DFT results

Calculations on B2 MgAg with LAK yield a density of states within about 0.4 eV of the Fermi energy of 0.280 states/eV per atom.
Calculations on tetragonal Mn3CoNi8 (P4/mmm) (shear strain of +1.12% between the [001] and [100] directions) with DFT-LDA yield a density of states within about 0.4 eV of the Fermi energy of 1.199 states/eV per atom, a spin polarization near the Fermi level of 30.84 %, a max. atomic spin moment ms of 2.694 μ_B, a ΔE vs. the undeformed cell of 0.615 meV/atom and a stress in shear of 1.760 GPa.
Calculations on rhombohedral Ag3Co3Sn2 (R3m) (↑↓↑↓ spin stacking of (10-10) planes) with DFT (PBE) yield a density of states within about 0.4 eV of the Fermi energy of 0.835 states/eV per atom, a max. atomic spin moment ms of 1.392 μ_B and an energy difference ΔE relative to the calculation started from ferromagnetic (FM) order of -0.55 meV per Co atom.
Calculations on tetragonal NiPt6Ga (P4/mmm) with DFT (PBEsol) yield a density of states within about 0.4 eV of the Fermi energy of 1.118 states/eV per atom.
Calculations on orthorhombic Ru3RhCo2Al6 (Cmmm) (+1.6% biaxial strain parallel to (001)) with DFT (PBEsol) yield a density of states within about 0.4 eV of the Fermi energy of 0.647 states/eV per atom, a ΔE vs. the undeformed cell of 7.481 meV/atom and an average of the two in-plane principal stresses (tension taken as positive) of 5.819 GPa.
Calculations on orthorhombic W3N8 (Cmmm) (-0.5% biaxial strain parallel to (100)) with SCAN yield a density of states within about 0.4 eV of the Fermi energy of 0.742 states/eV per atom.
With DFT (PBEsol), we obtain for hexagonal HfMn6Sn6 (P6/mmm) (ε_[0001] = -0.75%, uniaxial) a density of states within about 0.4 eV of the Fermi energy of 0.546 states/eV per atom, a spin polarization near the Fermi level of -2.44 %, a max. atomic spin moment ms of 2.237 μ_B, a ΔE vs. the undeformed cell of 0.845 meV/atom and a stress along the uniaxial loading direction (positive for tension) of -1.983 GPa. In experiments on unstrained HfMn6Sn6 (P6/mmm), the ordered moment is 2.18 μB (powder, for Mn, 2 K, neutron diffraction).
Calculations on L10-ordered PtFe (-4.5% biaxial strain parallel to (110)) with DFT (PBEsol) (remark: not the ground state) yield a density of states within about 0.4 eV of the Fermi energy of 1.074 states/eV per atom, a max. atomic spin moment ms of 2.741 μ_B, a ΔE vs. the undeformed cell of 62.16 meV/atom and an average of the two in-plane principal stresses (tension taken as positive) of -18.17 GPa. When PtFe (P4/mmm) is measured, the ordered moment is 2.8 μB (for Fe, by neutron diffraction, on a bulk sample).
With PBE+rVV10L, we obtain for HfZr2N3 (P21/m) a density of states within about 0.4 eV of the Fermi energy of 0.311 states/eV per atom.
With DFT (PBE), we obtain for orthorhombic V2PBr (Amm2) (at 2.5 GPa) a density of states within about 0.4 eV of the Fermi energy of 0.718 states/eV per atom, a spin polarization near the Fermi level of 13.34 % and a max. atomic spin moment ms of 0.703 μ_B.
With DFT (PBEsol), we obtain for Ge9Si2C5 (Pm) (at 12 GPa) a density of states within about 0.4 eV of the Fermi energy of 0.265 states/eV per atom.
With DFT (r2SCAN), we obtain for rhombohedral bismuth (R-3m) a density of states within about 0.4 eV of the Fermi energy of 0.141 states/eV per atom.